{"compound": "K2TaSbO6", "space_group": "Fm-3m", "method": "DFT-PBE", "volume [Å3/atom]": 13}
{"compound": "W2MoO9", "space_group": "Cmmm", "method": "PW91", "remark": "doubtful: the gap is so narrow that the bands may be crossed or inverted", "calculated energy band gap [eV]": 0.1}
{"compound": "Li4NbO4", "space_group": "I4/m, no. 87", "system": "(001)-plane biaxial strain: +3%, cell clamped out of plane", "method": "DFT-PBEsol", "mean distance to the closest neighbouring atom [Å]": 1.959, "shortest O–neighbor distance in the first coordination shell [Å]": 1.947, "longest O–X distance (X = first-shell neighbor) [Å]": 2.060}
{"compound": "SrIr2", "space_group": "Fd-3m, no. 227", "method": "PW91", "calculated energy band gap [eV]": 0.0, "experiment": "band gap = 0 eV (a metal, no gap)"}
{"compound": "HfMn6Sn6", "space_group": "P6/mmm, no. 191", "system": "ferromagnetic configuration", "method": "DFT (LDA)", "magnetization M [μ_B/atom]": 1.0}
{"compound": "K2CuSbCl6", "space_group": "Fm-3m", "method": "HSE03", "calculated minimum direct band gap [eV]": 2.733}
{"compound": "Se", "space_group": "P3121", "method": "DFT (LDA)", "hole effective mass (harmonic mean over directions) [m_0]": 0.226, "experiment": "hole mass = 1.4 m_e (trigonal, density-of-states)"}
{"compound": "ordered Sn0.5Ge0.125Si0.375", "space_group": "Pmm2, no. 25", "system": "+2.4% equibiaxial strain in (010)", "method": "DFT-PBEsol", "E(ε) − E(0) [meV atom⁻¹]": 11.05, "⟨σ∥⟩ (tension positive) [GPa]": 2.584}
{"compound": "CeB2C2", "space_group": "P4/mbm", "method": "DFT-PBE", "magnetization M [μ_B/atom]": 0.1}
{"compound": "Ge3SiC2", "space_group": "P3m1", "method": "rVV10", "volume [Å3/atom]": 16}
{"compound": "MnAl2B6", "space_group": "R-3m, no. 166", "method": "DFT (LDA)", "DOS within ~0.2 eV of EF [states/eV per atom]": 0.369, "degree of spin polarisation around EF [%]": 74.04, "largest on-site spin moment [μB]": 0.859}
{"compound": "Nb2O5", "space_group": "Pmm2, no. 25", "method": "DFT-PBEsol", "longest O–X distance (X = first-shell neighbor) [Å]": 2.127}
{"compound": "β-Li3VO4", "system": "at 12 GPa", "method": "DFT-PBEsol", "longest V–X distance (X = first-shell neighbor) [Å]": 1.726, "volumetric strain [%]": -16.68}
{"compound": "Co3Pt2Si10", "space_group": "I4/mmm, no. 139", "system": "(100)-plane biaxial strain: -1.5%, cell clamped out of plane", "method": "TPSS", "calculated energy band gap [eV]": 0.0}
{"compound": "ZnSiN2", "space_group": "P3m1, no. 156", "method": "DFT-PBEsol", "volume [Å3/atom]": 10}
{"compound": "CaFCl", "space_group": "P63/mmc, no. 194", "system": "+1.5% [1-100] uniaxial strain", "method": "DFT-PBE", "hole effective mass (harmonic mean over directions) [m_0]": 1.407, "E(ε) − E(0) [meV atom⁻¹]": 0.478, "tension-positive uniaxial stress [GPa]": 0.528}